When a Ca-for-In substitution in ordered In0.5Al0.5P in I-42d is calculated with r²SCAN, against HSE06's band edges, the acceptor level above the VBM is 0.43 eV and the deepest defect energy level (above the VBM or below the CBM, whichever is closer) is 0.43 eV. When Lu16Pt7Ge8 (lutetium platinum germanide) in Pm is calculated with r²SCAN, the ΔEf is -1.11 eV atom⁻¹. When the (111) surface of PtCu2Au5 in P4/mmm is calculated with r²SCAN, the workfunction is 5.05 eV. When the Mn-Nb-Ga compound Mn2NbGa in Cmcm is calculated with r²SCAN, the volumetric mass density is 7.44 g/cm^3, the E_hull (compound itself excluded from the hull) is 51 meV per atom, the cohesive energy per atom is 4.13 eV atom⁻¹ and the density of states at the Fermi energy is 0.57 per eV per atom. We ran the study of a defect in HSE06 (in r²SCAN+rVV10's lattice) on a F-for-S substitution in indium sulfide bromide (InSBr) in R3m and found that its HSE06 fluorine donor ionization energy is 0.47 eV, its defect acceptor charge transition level (CTL) relative to EV from the HSE06 hybrid functional is 2.74 eV and its deepest defect level from the nearest band edge (HSE06) is 0.47 eV. We ran HSE on La3AsS3 in P2_13 and found that its calculated band gap is 1.72 eV. We ran r²SCAN on the (102) surface of LiSrAlN2 in P21/c and found that its surface energy γ is 0.79 J m⁻². When Ba2Sc6Te9 (barium scandium telluride) in P-62m is calculated with r²SCAN, the average volume per atom is 31.8 Å³/atom. We ran r²SCAN on the (112) facet of Zr9S2 (zirconium sulfide) in I4_1/amd and found that its surface energy γ is 1.63 J m⁻². When CsMg2RhTa3O11(OH) in P-1 is calculated with r²SCAN, the ΔEf is -2.60 eV atom⁻¹. When ordered GaSb0.5As0.5 in Pmc2_1 is calculated with HSE, the calculated band gap is 0.64 eV. In experiments on GaSb0.5As0.5 (alloy, F-43m), the band gap is 0.81 eV. We ran PBEsol ΔSCF, scaled to measurement on KGd(CO3)2 in C2/c (remark: in a strongly distorted host) and found that its est. first 4f-to-5d transition energy of Ce(III) in absorption is 3.77 eV.